At the HSE level, langbeinite-type K₂Mg₂Be₃F₁₂ shows a computed direct gap Eg^dir of 9.49 eV.
According to HSE, LuAuO2 (space group P63/mmc) has a computed direct gap Eg^dir of 3.55 eV.
At the r²SCAN+U level, double perovskite La₂NiTiO₆ shows a computed direct gap Eg^dir of 3.52 eV.
In the lab, BaGe4O9 (hexagonal) shows a density of 5.09 g/cm³. According to HSE, BaGe4O9 (space group P321) has a computed direct gap Eg^dir of 5.22 eV, a computed band gap with SOC of 5.22 eV, a D_calc of 5.08 g/cm3 and a decomposition energy ΔEd (compound minus competing phases) of -44 meV atom⁻¹.
According to HSE, ZrSnSe₄ (space group P3̄m1) has a computed direct gap Eg^dir of 1.71 eV.
At the HSE level, Sn₂O₃ (space group R3̄) shows a computed direct gap Eg^dir of 3.54 eV, a computed band gap with SOC of 3.52 eV, a D_calc of 5.03 g/cm3 and a decomposition energy ΔEd (compound minus competing phases) of 47 meV atom⁻¹.
In the lab, Cd0.25Zn0.75S (alloy, P63mc) shows a band gap of 3.2 eV (film, optical absorption). At the HSE level, ordered Cd₀.₂₅Zn₀.₇₅S (space group I4̄2m) shows a computed direct gap Eg^dir of 2.89 eV, a computed band gap with SOC of 2.86 eV, a D_calc of 4.27 g/cm3 and a decomposition energy ΔEd (compound minus competing phases) of 10 meV atom⁻¹.
At the HSE level, murdochite-type Ni6MnO8 (space group Fm-3m) shows a computed direct gap Eg^dir of 3.67 eV.
At the HSE level, AgMg₂AlTe₄ (space group I4̄2m) shows a computed direct gap Eg^dir of 2.68 eV.
In the lab, YInO3 (P63cm) shows a band gap of 3.8 eV (powder, diffuse reflectance edge). According to HSE, hexagonal YInO₃ (space group P6₃cm) has a computed direct gap Eg^dir of 3.90 eV and a computed band gap with SOC of 3.60 eV.
According to HSE, Sr2Hf3O8 (space group C2/m) has a computed direct gap Eg^dir of 5.31 eV, a computed band gap with SOC of 5.29 eV, a D_calc of 7.80 g/cm3 and a decomposition energy ΔEd (compound minus competing phases) of 61 meV atom⁻¹.
At the HSE level, CaFe2O4-type BaLa₂O₄ shows a computed direct gap Eg^dir of 4.66 eV, a D_calc of 6.36 g/cm3 and a decomposition energy ΔEd (compound minus competing phases) of 3 meV atom⁻¹.
According to HSE, Mg₂Ge₃O₈ (space group C2/m) has a computed direct gap Eg^dir of 5.72 eV.
According to r²SCANh, double perovskite Sr₂DyTaO₆ (remark: 4f levels left out) has a computed direct gap Eg^dir of 5.35 eV.
At the HSE level, Cu₂CdSnTe₂S₂ (space group C2) shows a computed direct gap Eg^dir of 0.91 eV.
According to HSE, ordered Mg₀.₂Cd₀.₈S (space group I4̄) has a computed direct gap Eg^dir of 2.54 eV, a computed band gap with SOC of 2.51 eV, a D_calc of 4.23 g/cm3 and a decomposition energy ΔEd (compound minus competing phases) of 7 meV atom⁻¹.
According to HSE, SO₂F₂ (space group P4₁2₁2) has a computed direct gap Eg^dir of 8.39 eV.
Experiment gives In0.5Ga0.5P (R3m) a band gap of 1.85 eV (CuPt-ordered, 298 K, ordered alloy, smallest gap observed). At the HSEsol level, CuPt-ordered In₀.₅Ga₀.₅P shows a computed direct gap Eg^dir of 1.53 eV, a D_calc of 4.56 g/cm3 and a decomposition energy ΔEd (compound minus competing phases) of 39 meV atom⁻¹.
At the HSE level, LiGeSbSe3 (space group P1) shows a computed direct gap Eg^dir of 0.76 eV.
At the HSE level, BaYCuS₃ (space group Cmcm) shows a computed direct gap Eg^dir of 2.37 eV.
At the r²SCANh level, RbTl₃O₅ (space group Pnma) shows a computed direct gap Eg^dir of 1.08 eV, a computed band gap with SOC of 1.07 eV, a D_calc of 8.61 g/cm3 and a decomposition energy ΔEd (compound minus competing phases) of -6 meV atom⁻¹.
At the HSE level, AgHg₂AlS₄ (space group I4̄2m) shows a computed direct gap Eg^dir of 1.57 eV.
According to HSE, Ag₂GaAlO₄ (space group P3̄m1) has a computed direct gap Eg^dir of 3.84 eV, a D_calc of 6.78 g/cm3 and a decomposition energy ΔEd (compound minus competing phases) of 9 meV atom⁻¹.
Experimentally, SrCu2O2 (I41/amd) has a band gap of 3.2 eV (p-type), a band gap of 3.34 eV (polycrystal, spectroscopic ellipsometry) and a density of 5.54 g/cm³ (single crystal, X-ray density, X-ray diffraction). At the PBE0 level, SrCu₂O₂ (space group I4₁/amd) shows a computed direct gap Eg^dir of 3.91 eV, a computed band gap with SOC of 3.86 eV, a D_calc of 5.54 g/cm3 and a decomposition energy ΔEd (compound minus competing phases) of -12 meV atom⁻¹.
As measured, Lu2Si2O7 (C2/m) has an optical gap of 7.15 eV (10 K, exciton peak in synchrotron VUV luminescence excitation) and a density of 6.1 g/cm³ (type C (monoclinic), powder, X-ray density). According to r²SCANh, Lu2Si2O7 (space group C2/m) has a computed direct gap Eg^dir of 6.24 eV, a D_calc of 6.26 g/cm3 and a decomposition energy ΔEd (compound minus competing phases) of -22 meV atom⁻¹.
According to r²SCANh, NiAlTeO₆ (space group Pc) has a computed direct gap Eg^dir of 1.75 eV, a computed band gap with SOC of 1.28 eV, a D_calc of 5.87 g/cm3 and a decomposition energy ΔEd (compound minus competing phases) of 52 meV atom⁻¹.
At the HSE level, PdSe₂ (space group C2/c) shows a computed direct gap Eg^dir of 0.75 eV.
In the lab, AgGa0.5In0.5Te2 (alloy, I-42d) shows a band gap of 1.12 eV (film, 295 K, optical absorption edge). At the HSEsol level, Ag₂InGaTe₄ (space group I4̄) shows a computed direct gap Eg^dir of 1.10 eV, a computed band gap with SOC of 0.86 eV, a D_calc of 6.05 g/cm3 and a decomposition energy ΔEd (compound minus competing phases) of 1 meV atom⁻¹.
Experiment gives Ba2SnO4 (I4/mmm) a density of 6.4 g/cm³ (nanostructure, experimental, nanocrystalline powder, hydrostatic in toluene). According to HSE06+D3, Ruddlesden-Popper Ba₂SnO₄ (space group I4/mmm) has a computed direct gap Eg^dir of 5.09 eV, a D_calc of 6.85 g/cm3 and a decomposition energy ΔEd (compound minus competing phases) of -28 meV atom⁻¹.
At the r²SCAN+rVV10 level, RbO₃ (space group P2₁) shows a computed direct gap Eg^dir of 1.76 eV.
At the HSE level, BaAgSeF (space group P4/nmm) shows a computed direct gap Eg^dir of 2.24 eV, a D_calc of 6.30 g/cm3 and a decomposition energy ΔEd (compound minus competing phases) of -39 meV atom⁻¹.
Measurements on BiGaTeO6 (P312) find a band gap of 3.49 eV (298 K, UV-vis diffuse reflectance). At the HSE level, BiGaTeO₆ (space group P3̄1c) shows a computed direct gap Eg^dir of 4.02 eV, a computed band gap with SOC of 3.11 eV, a D_calc of 7.23 g/cm3 and a decomposition energy ΔEd (compound minus competing phases) of -35 meV atom⁻¹.